the cobalt platinum nickel silicide CoPt2NiSi4 [Pm] (under 1.5 GPa pressure) was studied in rev-vdW-DF2, where its volume equals 13.5 Å^3/atom.
the zinc nickel cobalt sulfide ZnNiCo4S8 [F-43m] was studied in DFT (PBE), where its formation energy from the elements equals -0.46 eV atom⁻¹.
Within PET-MAD-S 1.6 (machine-learned potential), Ag3AsSe3 [R3c] (-2% (0001) biaxial strain) is found to have a volume of 23.9 Å^3/atom. Experimentally, unstrained Ag3AsSe3 (R3c) has a volume of 23.06 Å³/atom (diffraction).
the Ag-In compound AgIn [P-6m2] (+4.5% (0001) biaxial strain) was studied in DFT (PBE) (remark: doubtful), where its strain energy E_s equals 16.39 meV atom⁻¹.
AlB2N3 [Cmc21] (-0.8% biaxial strain in the (010) plane) was studied in DFT (PBE) (remark: doubtful), where its hole effective mass m_h* harmonically averaged over directions equals 1.189 m0.
the titanium chromium iodide TiCrI6 [R3] was studied in LDA+U, where its largest single-site spin moment (m_max) equals 3.529 Bohr magnetons.
Within PBE+U, the calcium cobalt aluminum oxide Ca2CoAl3O8 [P21] is found to have a volume of 13.4 Å^3/atom.
Within DFT (PBEsol), GaInSb2N4 [Pm] (in the InGaAl2N4 lattice) is found to have a calculated E_g of 0.00 eV.
the lead aluminum titanium oxide PbAl2TiO6 [I-42m] was studied in r2SCAN meta-GGA (remark: doubtful), where its hole effective mass m_h* harmonically averaged over directions equals 0.821 m0.
ZnInSiN3 [Cc] (+2.4% (001) biaxial strain) was studied in r2SCAN meta-GGA (remark: doubtful), where its hole effective mass m_h* harmonically averaged over directions equals 0.908 m0.
Within DFT-LDA, ordered Hf0.25Zr0.75N [Cmmm] is found to have a density of electronic states g(E) within roughly 0.2 eV on either side of the Fermi level of 0.339 states/eV per atom.
Within PET-OMAD-S (machine-learned potential), Al6PN5 [P31m] (remark: without LO-TO splitting) is found to have a highest phonon wavenumber at q = 0 (without LO–TO splitting) of 719 1/cm.
Within r2SCAN+D3(BJ)-ATM, Hf3MoN2 [Cc] (remark: doubtful: it includes the strain energy of another functional's geometry) is found to have a formation energy from the elements of -1.17 eV atom⁻¹.
ordered Ta0.5Nb0.5P [Imm2] (+1.2% (010) biaxial strain) was studied in SevenNet-0 (machine-learned potential), where its volume equals 16.3 Å^3/atom.
Y2GeSiO7 [Cm] was studied in DFT (PBE), where its average nearest-neighbor distance at the 6-coordinate Y site equals 2.287 Å.
Within PET-OMat-S (machine-learned potential), CsCl-type CdTm [Pm-3m] is found to have a formation energy from the elements of -0.32 eV atom⁻¹.